PBEsol+SOC predicts that RuCo4Ga3 (P4/mmm) (remark: doubtful) has a magnetization M of 0.13 μB/atom.

PBEsol predicts that CrPt9Ag2 (P4/mmm) (no spin) has a V/N of 14.9 Å³/atom.

HSE06 predicts that ZrNi2Si2 (I4/mmm) (+2% biaxial strain in the (100) plane, other dimensions held) has an electronic DOS in a window of about ±0.2 eV centered on the Fermi energy of 0.375 states/eV per atom, a strain energy per atom of 13.96 meV atom⁻¹ and an average of the two in-plane principal stresses (tension taken as positive) of 7.870 GPa.

r2SCAN+D3(BJ) predicts that Bi2AsSe2 (C2/m) (at 8 GPa) has a cell length a of 10.65 angstrom, a cell parameter along the b axis of 4.025 angstrom, a unit-cell edge length c of 12.21 angstrom, a crystallographic density D$_{x}$ of 9.005 g/cm³, a mean nearest-neighbor separation of 2.634 angstrom and a shortest Bi nearest-neighbour distance of 2.650 angstrom.

HSE06 gives the Fe-Ir compound Fe$_{5}$Ir (Amm2, no. 38) a calculated bandgap energy of 0.00 eV.

PBEsol gives CdHg$_{3}$Zn$_{4}$S$_{8}$ (cadmium mercury zinc sulfide) (P3m1, no. 156) an electron band mass of 0.07 m0.

SevenNet-0 (machine-learned potential) gives KCdPS$_{4}$ (I$\bar{4}$, no. 82) a formation energy per atom of -0.63 eV/atom.

HSE06 gives the Cu-Ag-Au compound Cu$_{8}$AgAu (P2/m, no. 10) (fixed Pt$_{8}$AgAu cell) a calculated bandgap energy of 0.00 eV.

r2SCAN predicts that Mg$_{3}$CdS$_{4}$ (magnesium cadmium sulfide) (P$\bar{4}$3m, no. 215) has a V/N of 23.2 Å³/atom.

PBEsol predicts that YCu$_{2}$As$_{2}$ (yttrium copper arsenide) (P$\bar{3}$m1, no. 164) has a crystallographic density D$_{x}$ of 6.732 g/cm³, a mean nearest-neighbor separation of 2.492 angstrom, a cell length a of 4.027 angstrom, a unit-cell edge length c of 6.425 angstrom and an avg. NN distance at the Y site (6 neighbors) of 2.880 angstrom.

r2SCAN predicts that Fe4Co2PtNi3 (Amm2) has a formation energy per atom of -0.11 eV/atom.

rMS-RPBEl predicts that MnAs2Se2 (P-3m1) (remark: doubtful) has a spin polarization around the Fermi energy of -21.40 %.

TASK predicts that Ba$_{2}$CoAuN$_{2}$ (barium cobalt gold nitride) (Pmmm, no. 47) has an electronic DOS in a window of about ±0.4 eV centered on the Fermi energy of 0.359 states/eV per atom and a maximum atom-resolved spin moment of 1.650 Bohr magnetons.

PBEsol+DMFT gives LaNiO$_{2}$ (lanthanum nickel oxide) (P4/mmm, no. 123) (at p = 10 GPa) a calculated bandgap energy of 0.00 eV.

In the lab, unstrained TiPdGe (P-62m) shows a volume of 15.52 Å³/atom (293 K, diffraction). vdW-DF3-opt2 predicts that TiPdGe (P-62m) (+1.6% uniaxial strain along [0001]) has a V/N of 15.5 Å³/atom.

OFR2 predicts that Ti$_{2}$Pt$_{2}$Se$_{5}$Te$_{3}$ (P3m1, no. 156) (remark: doubtful: it includes the strain energy of another functional's geometry) has a formation energy per atom of -0.73 eV/atom.

PBEsol gives the Nb-Co-Ni-Al compound NbCoNiAl (P4/nmm, no. 129) an electronic DOS in a window of about ±0.4 eV centered on the Fermi energy of 0.724 states/eV per atom, a spin polarization around the Fermi energy of -15.44 % and an energy relative to the F$\bar{4}$3m ordering of -19.39 meV atom⁻¹.

EAM (force field) gives the Ti-Au-Al compound TiAu$_{6}$Al$_{6}$ (Immm, no. 71) (remark: doubtful: it relaxed to a cell whose proportions differ from the given one's by over 8%) a shear modulus (VRH average) of 23.92 GPa, a Young's modulus (Voigt–Reuss–Hill average) of 66.63 GPa, a ν (Hill average) of 0.393, a longitudinal sound speed in the polycrystalline material of 3.760 km/s, a transverse elastic wave velocity in the polycrystal of 1.581 km/s and a Debye temperature from elastic constants of 201.0 K.

LDA gives NpRh$_{2}$Ge$_{2}$ (neptunium rhodium germanide) (I4/mmm, no. 139) (+3% strain applied along the [001] axis) a V/N of 16.8 Å³/atom.

r2SCAN predicts that PbSn$_{2}$ZnSe$_{4}$ (lead tin zinc selenide) (P2/m, no. 10) has a cell length a of 7.177 angstrom, a cell parameter along the b axis of 4.178 angstrom, a unit-cell edge length c of 7.267 angstrom, a crystallographic density D$_{x}$ of 6.667 g/cm³, a mean nearest-neighbor separation of 2.874 angstrom and a conventional-cell β of 109.3 deg.

rVV10 predicts that InAl$_{3}$STe$_{5}$ (Cm, no. 8) (at p = 1.5 GPa) has a hole effective mass (harmonic mean over directions) of 0.507 m0.

PBEsol predicts that MnIrCoGe (manganese iridium cobalt germanide) (F$\bar{4}$3m, no. 216) (remark: without LO-TO splitting) has a maximum zone-center phonon frequency (no LO-TO splitting) of 251 cm⁻¹.

r2SCAN gives Ga4NAs2Sb (R3m) a formation energy per atom of -0.13 eV/atom.

r2SCAN gives the Ta-Mn-Ni compound Ta$_{5}$Mn$_{4}$Ni (P4/mmm, no. 123) a V/N of 14.2 Å³/atom.